How well do first-principles methods describe KErO2 (R-3m)?

Volume
- calculated, PET-OMat-S (machine-learned potential): 16.03 Å³/atom
- calculated, SevenNet-l3i5 (machine-learned potential): 16.06 Å³/atom
- calculated, PBEsol: 15.53 Å³/atom
- calculated, r2SCAN: 15.54 Å³/atom
- calculated, HSE06: 15.63 Å³/atom
- experiment: 15.78 Å³/atom (diffraction)

Density
- calculated, r2SCAN: 6.37 g/cm³
- calculated, PBEsol: 6.371 g/cm³
- calculated, HSE06: 6.33 g/cm³
- experiment: 6.25 g/cm³ (α-NaFeO2 type, X-ray density)

Lattice constant c
- calculated, PBEsol: 18.38 Å
- experiment: 18.58 Å (α-NaFeO2 type, X-ray powder diffraction)